Computed values

AlAs (aluminum arsenide) was studied in r²SCAN, where its volume equals 22.9 Å³ per atom. In experiments on it, the volume is 22.67 Å³/atom (diffraction).

Within DFT-LDA, TaNb₂S₂Se₄ (P3m1, No. 156) is found to have a volume of 19.6 Å³ per atom.

TaNbAs₂P₂ (Cm, No. 8) was studied in PET-OMAD-S (machine-learned potential), where its volume equals 16.7 Å³ per atom.

AgCuAl₂ (R3m, No. 160) was studied in PET-OMat-S (machine-learned potential), where its volume equals 15.2 Å³ per atom.

Within SG4, AlTaO₄ (aluminum tantalate) (Cmmm, No. 65) is found to have a volume of 10.3 Å³ per atom. In the lab, AlTaO4 (C2/m) shows a volume of 11.73 Å³/atom (diffraction).

Within TM, B19 WIr (Pmma) (+1.6% biaxial strain in the (001) plane) is found to have a volume of 15.2 Å³ per atom. In the lab, unstrained WIr (Pmma) shows a volume of 14.78 Å³/atom (diffraction).

Co5Pd (P-3m1) (at 15 GPa) was studied in HSE, where its volume equals 11.4 Å³ per atom.

Within GGA-PBEsol, HfTiNS (P3̄m1, No. 164) is found to have a volume of 12.9 Å³ per atom.

NaZnCl₃ (Cmc2₁, No. 36) was studied in HSE06+D3(BJ), where its volume equals 23.9 Å³ per atom.

NaLiK₂S₂ (C2, No. 5) was studied in MS-PBEl, where its volume equals 27.8 Å³ per atom.

Zn5Se2Te3 (R3m) was studied in MS1, where its volume equals 26.2 Å³ per atom.

Zr₂Co₃Al (R3̄m, No. 166) was studied in GGA-PBEsol, where its volume equals 13.9 Å³ per atom.